{"formula": "trigonal Si6GeC5", "sg": "P31m, trigonal", "xc": "HSE", "theoretical lowest direct bandgap [eV]": 2.266}
{"formula": "rhombohedral AlCd3ScO6", "sg": "R3m, rhombohedral", "case": "at a pressure of 4 GPa", "xc": "GW (G₀W₀@PBEsol)", "theoretical lowest direct bandgap [eV]": 1.878}
{"formula": "trigonal NbHfLaO6", "sg": "P-31c, trigonal", "case": "(0001) plane strained biaxially by +0.5%", "xc": "HSE12+SOC", "theoretical lowest direct bandgap [eV]": 5.849}
{"formula": "B3 BeTe", "xc": "r²SCAN", "theoretical lowest direct bandgap [eV]": 4.040, "observed": "smallest direct gap = 4.1 eV (zinc blende, 300 K, optical reflection)"}
{"formula": "GaN", "xc": "PBE0", "theoretical lowest direct bandgap [eV]": 3.924, "observed": "band gap = 3.39 eV (bulk)"}
{"formula": "rhombohedral Al2Ga5SbAs6", "sg": "R3m, rhombohedral", "xc": "r²SCAN", "theoretical lowest direct bandgap [eV]": 0.169}
{"formula": "trigonal Ag2SrTe2", "sg": "P-3m1, trigonal", "xc": "HSE12s", "theoretical lowest direct bandgap [eV]": 1.798}
{"formula": "rhombohedral ordered NaCl0.5Br0.5", "sg": "R-3m, rhombohedral", "xc": "HSE", "theoretical lowest direct bandgap [eV]": 5.470}
{"formula": "orthorhombic ordered Cs0.5Rb0.5LiZnO2", "sg": "C222, orthorhombic", "case": "uniaxially strained by +2% along [001], zero transverse strain", "xc": "GGA-PBEsol", "theoretical lowest direct bandgap [eV]": 2.344}
{"formula": "tetragonal ordered In0.4Ga0.2Al0.4P", "sg": "I-4m2, tetragonal", "xc": "r²SCAN", "theoretical lowest direct bandgap [eV]": 1.843}
{"formula": "cubic HfRb2Br6", "sg": "Fm-3m, cubic", "case": "lattice parameters set to Rb2HfCl6 values", "xc": "HSE", "theoretical lowest direct bandgap [eV]": 4.176}
{"formula": "orthorhombic ordered Cd0.25Zn0.75Se0.75Te0.25", "sg": "Pmm2, orthorhombic", "case": "[010] axis strained uniaxially by +2.4%", "xc": "r2SCAN-L", "theoretical lowest direct bandgap [eV]": 1.089}
{"formula": "rhombohedral H4PbNCl3", "sg": "R3, rhombohedral", "case": "at a pressure of 4 GPa", "xc": "GW (G₀W₀@PBE)", "theoretical lowest direct bandgap [eV]": 4.157}
{"formula": "monoclinic HgAg2Cl2Br2", "sg": "C2, monoclinic", "xc": "evGW@r2SCAN", "theoretical lowest direct bandgap [eV]": 3.587}
{"formula": "MgO", "xc": "LAK", "theoretical lowest direct bandgap [eV]": 5.946, "observed": "band gap = 7.8 eV"}
{"formula": "1T-PtS2", "sg": "P-3m1, trigonal", "case": "at a pressure of 1.5 GPa", "xc": "GW (G₀W₀@HSE06)", "theoretical lowest direct bandgap [eV]": 1.589}
{"formula": "ZnTe", "xc": "r²SCAN", "theoretical lowest direct bandgap [eV]": 1.798, "observed": "band gap = 2.28 eV (298 K)"}
{"formula": "tetragonal Ti3GeO8", "sg": "P-4m2, tetragonal", "xc": "r²SCAN", "theoretical lowest direct bandgap [eV]": 2.783}
{"formula": "monoclinic Pb2SrO2Cl2", "sg": "C2/m, monoclinic", "xc": "HSE", "theoretical lowest direct bandgap [eV]": 3.489}
{"formula": "tetragonal InAg2BS4", "sg": "I-4, tetragonal", "case": "(001) plane strained biaxially by +3%", "xc": "GW (G₀W₀@HSE06)", "theoretical lowest direct bandgap [eV]": 2.633}
{"formula": "orthorhombic InCsBr3", "sg": "Imm2, orthorhombic", "case": "(001) plane strained biaxially by -3%", "xc": "r2SCANh", "theoretical lowest direct bandgap [eV]": 3.656}
{"formula": "rhombohedral Li2RbAs", "sg": "R3m, rhombohedral", "xc": "WC", "theoretical lowest direct bandgap [eV]": 0.264}
{"formula": "tetragonal AlB2N3", "sg": "I-4m2, tetragonal", "case": "(110) plane strained biaxially by +0.75%", "xc": "HSE", "theoretical lowest direct bandgap [eV]": 5.021}
{"formula": "cubic YKFr2I6", "sg": "Fm-3m, cubic", "case": "lattice parameters set to Fr2KYBr6 values", "xc": "HSE", "theoretical lowest direct bandgap [eV]": 4.126}
{"formula": "chalcopyrite InAgSe2", "xc": "HISS", "theoretical lowest direct bandgap [eV]": 1.423, "observed": "band gap = 1.18 eV"}
{"formula": "orthorhombic Tl3NaBr4", "sg": "Cmmm, orthorhombic", "case": "[010] axis strained uniaxially by +1%", "xc": "HSE", "theoretical lowest direct bandgap [eV]": 2.791}
{"formula": "cubic LiCsSO4", "sg": "F-43m, cubic", "xc": "GGA-PBEsol", "theoretical lowest direct bandgap [eV]": 5.411}
{"formula": "SnHg2Cd2S5", "sg": "Imm2", "xc": "rev-vdW-DF2", "theoretical lowest direct bandgap [eV]": 0.442}
{"formula": "tetragonal SnAlAgS4", "sg": "I-4, tetragonal", "case": "(001) plane strained biaxially by -0.8%", "xc": "B1WC", "theoretical lowest direct bandgap [eV]": 2.784}
{"formula": "trigonal ordered In0.25Al0.75P0.75Sb0.25", "sg": "P3m1, trigonal", "case": "lattice parameters set to InAl3P3As values", "xc": "rVV10", "theoretical lowest direct bandgap [eV]": 0.355}
{"formula": "cubic ordered InP0.75Sb0.25", "sg": "P-43m, cubic", "xc": "r2SCANh", "theoretical lowest direct bandgap [eV]": 0.776}
{"formula": "Al4SiC4", "sg": "P63mc", "xc": "rMGGAC", "theoretical lowest direct bandgap [eV]": 2.364, "observed": "smallest direct gap = 3.2 eV (hexagonal wurtzite-type Al4SiC4, phase modulated spectroscopic ellipsometry)"}